TaTiIr₄ in F4̄3m; PET-MAD-S 1.6 (machine-learned potential); V/N: 16 Å^3/atom
CO2 in Fd-3m; LDA; V/N: 10 Å^3/atom; vs experiment: CO2 (Pa-3): volume 14.82 Å³/atom (150 K, diffraction)
HfRuN2 in P4/mmm; RPBE; V/N: 11 Å^3/atom
NiSbTe₄ in P2/m; LDA; V/N: 26 Å^3/atom
MoNiSi₂ in P2₁; PET-OMat-S (machine-learned potential); V/N: 13 Å^3/atom
Ga₃AlP₃As in Cm, +1.5% biaxial strain parallel to (001); PBE; V/N: 22 Å^3/atom
RhNi₂Ag in P3m1; AM05; V/N: 13 Å^3/atom
PdNi7 in Pmmm, -0.75% biaxial strain in the (001) plane; SevenNet-0 (machine-learned potential); V/N: 11 Å^3/atom
MnFe₂CoNi₈ in Pmmm; WC; V/N: 11 Å^3/atom
CaCuOSe in Pmmm; SevenNet-l3i5 (machine-learned potential); V/N: 19 Å^3/atom
Pb₂ZrTiO₆ in P4/mmm; PBEsol; V/N: 13 Å^3/atom
CoNiAl₂ in P4/mmm, +1% biaxial strain parallel to (001); PBEsol; V/N: 12 Å^3/atom